DFT results

K3AsSe4 (space group R3c, no. 161) by r2SCAN+rVV10 -> atomic volume 30.5 Å3/atom
cubic Sc2O3 by r²SCAN -> atomic volume 11.9 Å3/atom [experiment: volume = 11.92 Å³/atom (diffraction)]
Nb2CSe2 (space group R-3m, no. 166) by r2SCAN+rVV10 -> atomic volume 17.2 Å3/atom
PbMn2O6 (lead manganese oxide) (space group P-31m, no. 162) by r2SCAN+U -> atomic volume 10.7 Å3/atom
InAlTeO6 (space group P312, no. 149) by r²SCAN -> atomic volume 11.1 Å3/atom
Mg3AlP3 (magnesium aluminum phosphide) (space group P2_1/c, no. 14) by r²SCAN -> atomic volume 21.6 Å3/atom
Y2BiO2 (yttrium bismuth oxide) (space group I4/mmm, no. 139) by r2SCAN+rVV10 -> atomic volume 19.9 Å3/atom
NaCl-type LaN by r²SCAN -> atomic volume 18.7 Å3/atom [experiment: volume = 18.62 Å³/atom (diffraction)]
rock-salt YS (space group Fm-3m, no. 225) by GGA-PBE -> atomic volume 21.1 Å3/atom [experiment: volume = 20.65 Å³/atom (diffraction)]
Ba2PdH2 (barium palladium hydride) (space group I4/mmm, no. 139) by GGA-PBEsol -> atomic volume 22.4 Å3/atom
CoBe7Al4 (space group R-3m) by r²SCAN -> atomic volume 10.2 Å3/atom
RbSbF6 (space group R-3, no. 148) by r2SCAN+rVV10 -> atomic volume 15.3 Å3/atom